DFT results

Formula, Space group, System, Functional, Remark, Calculated energy band gap [eV], observed
Al2NbTi, Amm2, -, optB88-vdW, -, 0.00, -
Al3B3N4As2, Amm2, at the lattice parameters of Al3B3N4P2, vdW-DF-cx, -, 0.55, -
GaTlSeTe, C2, +1.12% [100]/[010] shear strain, PBE0@PBE, "doubtful: the k-points may have missed a band edge, or a crossing of bands", 1.24, -
monoclinic AgO, -, "biaxial ε_∥ = +1.6%, (001) plane", HSE06@PBE, -, 0.64, unstrained AgO (P21/c): band gap 1.0 eV (lower end of a quoted experimental range)
SnGeSi2O8, P1, uniaxial strain ε = -0.75% along [001], GLLB-SC, -, 6.53, -
Mo2W, Fmmm, "biaxial ε_∥ = +1.5%, (001) plane", PBE, -, 0.00, -
Sc2Ge2Te5, P3m1, -, rev-vdW-DF2, -, 0.00, -
Hf2BiKO6, Fm-3m, -, LDA, -, 0.98, -
MoWNbSi6, Fmm2, "biaxial ε_∥ = -2.4%, (001) plane", PBE, -, 0.00, -
Nb2Ta2OSe7, -, isolated sheet, PBEsol, -, 0.00, -
RbCsI8, Pc, "ε_biax = +2% in the (001) plane, all other strains zero", HSE06@PBE, -, 2.62, -
MoW2Si6, C222, "biaxial ε_∥ = -1.2%, (010) plane", HSEsol, -, 0.26, -
TeO3, R-3c, +1.12% shear strain between [0001] and [11-20], HSE06+D3(BJ), -, 2.76, unstrained TeO3 (R-3c): band gap 3.1 eV (reanalysis of a published diffuse reflectance spectrum)
B2 ScMg, Pm-3m, uniaxial strain ε = -1% along [110], r²SCAN+rVV10, -, 0.00, -
hexagonal diamond Si, P63/mmc, -, r2SCAN, -, 0.61, "band gap 1.2 eV (4-layer polytype, optical transmission)"
Sn2Ge2SSe3, Pm, under an applied pressure of 1.5 GPa, LDA, -, 0.27, -
ZnCd2MgSe4, Cm, -, PBE+D3(BJ), -, 1.09, -
Sc2Zn2S5, P-3m1, -, vdW-DF-C09, -, 1.23, -
Ta5NbC2N4, Cm, +1.5% uniaxial strain along [001], PBE, -, 0.00, -
klockmannite CuSe, P63/mmc, -, r2SCAN, -, 0.00, -
InTe, P63/mmc, "biaxial ε_∥ = -3.6%, (0001) plane", PBE+D3(BJ), -, 0.39, "InTe (P63/mmc): band gap 1.8 eV (film, 2 layers, scanning tunnelling spectroscopy)"
wurtzite CdTe, P63mc, -, r²SCAN+rVV10, -, 1.22, "CdTe (P63mc): band gap 1.47 eV (film, UV-Vis absorption)"
AlScN2, Cm, at the lattice parameters of InAlN2, PBEsol, -, 3.19, -
ZnS, P63mc, at the lattice parameters of ZnSe, PBE0@PBE, -, 3.41, "unstrained ZnS (2H, P63mc): band gap 3.91 eV (2 K, gap at Gamma)"